First-principles data

Compound; Space group; Case; Functional; Remark; Result; measured
LaO6PtSb; P312; -; r2SCAN; -; "lattice constant a 5.273 Å; lattice constant c 5.214 Å; density 7.296 g/cm³; mean distance to the nearest neighbour 2.050 Å; shortest distance from O to its first shell of neighbours 1.998 Å; longest distance from O to its first shell of neighbours 2.016 Å"; -
Al2As3Ga; I-4m2; under uniaxial strain of +1% in the [001] direction; r2SCAN; -; "lattice constant a 4.002 Å; lattice constant c 17.18 Å; density 4.207 g/cm³; mean distance to the nearest neighbour 2.459 Å; shortest distance from Ga to its first shell of neighbours 2.462 Å; longest distance from Ga to its first shell of neighbours 2.462 Å"; -
Au2PdSn; I-4m2; -; PBEsol; -; "lattice constant a 4.110 Å; lattice constant c 8.248 Å; density 14.76 g/cm³; mean distance to the nearest neighbour 2.906 Å"; -
La6MoO12; R-3; -; r2SCAN; -; "lattice constant a 10.29 Å; lattice constant c 9.939 Å; density 6.125 g/cm³; mean distance to the nearest neighbour 2.189 Å; shortest distance from Mo to its first shell of neighbours 1.948 Å; longest distance from Mo to its first shell of neighbours 1.948 Å"; -
Ge2O8TiZr; Immm; -; r2SCAN; -; "lattice constant a 5.954 Å; lattice constant b 6.444 Å; lattice constant c 6.573 Å; density 5.430 g/cm³; mean distance to the nearest neighbour 1.924 Å"; -
Mg3S2Se; Cc; -; HSE06; -; "lattice constant a 7.051 Å; lattice constant b 12.22 Å; lattice constant c 7.046 Å; density 2.506 g/cm³; mean distance to the nearest neighbour 2.471 Å; β of the conventional cell 109.4 °"; -
Br2CaCl4SbTl; C2; under uniaxial strain of +3% in the [001] direction; r2SCAN; -; "lattice constant a 7.156 Å; lattice constant b 12.18 Å; lattice constant c 7.158 Å; density 3.557 g/cm³; mean distance to the nearest neighbour 2.772 Å; shortest distance from Sb to its first shell of neighbours 2.663 Å"; -
rhombohedral germanium(II) telluride; -; under uniaxial strain of +0.5% in the [1-100] direction; HSE06; -; "lattice constant a 4.193 Å; lattice constant c 10.92 Å; density 6.018 g/cm³; mean distance to the nearest neighbour 2.813 Å; shortest distance from Te to its first shell of neighbours 2.813 Å; longest distance from Te to its first shell of neighbours 3.267 Å"; "unstrained GeTe (R3m): density = 6.19 g/cm³ (298 K); unstrained GeTe (rhombohedral, R3m): a = 4.17, c = 10.66 Å"
Ag2BInSe4; I-4; -; r2SCAN; -; "lattice constant a 5.928 Å; lattice constant c 10.69 Å; density 5.809 g/cm³; mean distance to the nearest neighbour 2.293 Å"; -
CFe2Si2Y2; C2/m; at a pressure of 1.5 GPa; r2SCAN; -; "lattice constant a 10.49 Å; lattice constant b 3.903 Å; lattice constant c 6.708 Å; density 5.608 g/cm³; mean distance to the nearest neighbour 2.135 Å; shortest distance from Y to its first shell of neighbours 2.556 Å"; -
Br2CsI4In2Y; P1; under uniaxial strain of +2% in the [001] direction; PBEsol; doubtful; "lattice constant a 8.305 Å; lattice constant b 8.284 Å; shortest distance from In to its first shell of neighbours 3.227 Å"; -
SrBeSbH; P3m1; -3% uniaxial strain along [0001]; HSE06; -; "lattice constant a 4.243 Å; lattice constant c 4.771 Å; density 4.897 g/cm³; mean distance to the nearest neighbour 1.978 Å; shortest distance from Sr to its first shell of neighbours 2.492 Å; longest distance from Sr to its first shell of neighbours 2.492 Å"; -
O4SnW; Pnna; +0.5% isotropic strain within the (001) plane; HSE06; -; "lattice constant a 5.678 Å; lattice constant b 11.77 Å; lattice constant c 5.013 Å; density 7.270 g/cm³; mean distance to the nearest neighbour 1.882 Å; shortest distance from Sn to its first shell of neighbours 2.186 Å"; O4SnW (Pnna): a = 5.627, b = 11.649, c = 4.997 Å (diffraction, on the paper's own axes)
InMn; P4/mmm; -; PBEsol; -; "lattice constant a 2.902 Å; lattice constant c 3.868 Å; density 8.654 g/cm³; mean distance to the nearest neighbour 2.820 Å"; -
AsISrZn; R-3m; -; r²SCAN+D3(BJ); -; "lattice constant a 4.311 Å; lattice constant c 43.99 Å; density 4.994 g/cm³; mean distance to the nearest neighbour 2.867 Å"; -
F6PbRb2Zn; Fm-3m; at a pressure of 2.5 GPa; r2SCAN; -; "lattice constant a 8.755 Å; density 5.518 g/cm³; mean distance to the nearest neighbour 2.261 Å; shortest distance from Rb to its first shell of neighbours 3.101 Å; longest distance from Rb to its first shell of neighbours 3.101 Å; change in volume -3.636 %"; -